Calculated properties

DFT-HSE06 run on orthorhombic Na5YO4 (space group Pmmn, no. 59) finished: theoretical bandgap = 3.93 eV
DFT-r2SCAN run on 3R-CaSi2 (space group R-3m, no. 166) finished: average volume per atom = 22.4 A^3/atom [experiment: CaSi2 (P-3m1): volume 22.25 Å³/atom (diffraction)]
DFT-r2SCAN run on orthorhombic NaAlP2S6 (space group Fdd2, no. 43) finished: K_0 = 23 GPa
DFT-r2SCAN run on hexagonal TiAs (10-10) (space group P63/mmc, no. 194), slab: large finished: energy of hydrogen adsorption with the regularized-restored SCAN (r²SCAN) functional = -0.61 eV
DFT-r2SCAN run on tetragonal InThO (space group P4/nmm, no. 129) finished: magnetic moment per atom = 0.00 μB/atom
the study of doping limits (r2SCAN, against HSE06's band edges) run on orthorhombic Al10Si2O19 (space group Cmc21, no. 36) finished: E_C − E_F at the n-type doping limit = 2.45 eV
r2SCAN+rVV10 run on cubic BiCoS (space group P213, no. 198) finished: ρ = 9.55 g/cm^3, energy relative to competing phases = 103 meV/atom, cohesive energy = 3.76 eV/atom
DFT-r2SCAN run on tetragonal BiZr2O2 (001) (space group I4/mmm, no. 139) finished: surface energy = 0.89 J/m2
DFT-r2SCAN run on rock salt TiN (space group Fm-3m, no. 225) finished: K_0 = 298 GPa [experiment: bulk modulus 318 GPa (rock-salt)]
r2SCAN+rVV10 run on rhombohedral Rh3TlPbSe2 (0001) (space group R-3m, no. 166) finished: work function Φ = 4.72 eV
DFT-r2SCAN run on rhombohedral CaVO2 (space group R-3m, no. 166) finished: degree of elongation of the equilibrium particle shape = 1, equilibrium crystal shape (ECS) flatness = 1.025, Wulff-shape surface energy Σγ_hkl A_hkl/ΣA_hkl = 1.03 J/m2, energy of formation of a 5 nm nanocrystal = -2.608 eV/atom
r2SCAN+rVV10 run on CsUF6 (space group R-3) finished: ΔH_f = -3.74 eV/atom [experiment: formation enthalpy -2739 kJ/mol, or -3.549 eV/atom (298.15 K, solution calorimetry)]
DFT-r2SCAN run on tetragonal MnNi5P (space group P4/mmm, no. 123) finished: max. atomic moment = 3.68 Bohr magnetons, J_s = 0.66 T, magnitude of the spin polarization at the Fermi level = 14 %, energy change from FM to the most stable non-FM ordering = 14 meV per magnetic atom
DFT-r2SCAN run on hexagonal ZrAgIn (10-13) (space group P-6m2, no. 187) finished: energy of fluorine adsorption with the regularized-restored SCAN (r²SCAN) functional = -2.512 eV
PET-MAD, on structures that it relaxed and DFT didn't run on orthorhombic Ba2CoO4 (001) (space group Pnma, no. 62) (remark: on (001), next to Ba and O) finished: energy barrier for dissociating gaseous H2 on the surface from a machine learning force field (MLFF), with structures optimised by the same model = 0.983 eV, energy barrier for H2(ads) dissociation from a machine learning force field (MLFF), with structures optimised by the same model = 1.09 eV, transition-state energy E_TS for dissociative adsorption of H2 (ML force field for both relaxation and energies) = 0.98 eV
DFT-r2SCAN run on cubic Mg3ScO4 (211) (space group Pm-3m, no. 221) finished: surface energy = 0.32 J/m2
DFT-r2SCAN run on Sc16Ge15MoO56 (space group C2/m) (remark: the magnetic order is undecided) finished: magnetic moment per atom = 0.02 μB/atom
r2SCAN+rVV10 run on hexagonal BaGaGe (space group P63/mmc, no. 194) finished: K_0 = 48 GPa
DFT-r2SCAN run on orthorhombic PtGeS (space group Pca21, no. 29) finished: ρ = 9.69 g/cm^3, energy relative to competing phases = -214 meV/atom, cohesive energy = 4.83 eV/atom
DFT-r2SCAN run on monoclinic Zr3Ga3Al (312) (space group C2/m, no. 12) finished: work function Φ = 3.96 eV
DFT-r2SCAN run on YHf3O (space group Pm-3m) finished: average volume per atom = 19.3 A^3/atom
DFT-r2SCAN run on cubic Na2Sr6Ni (331) (space group Fm-3m, no. 225), NSP calculation (remark: perhaps lowered by a distortion) finished: surface energy = 0.33 J/m2
r2SCAN+rVV10 run on barite-type BaSeO4 (001) (remark: about 0.5 eV more on a face of like energy) finished: semi-local DFT electron affinity (EA) = 2.78 eV, semilocal IP = 7.64 eV
DFT-r2SCAN run on orthorhombic ScPtCd (010) (space group Cmcm, no. 63) finished: work function Φ = 3.62 eV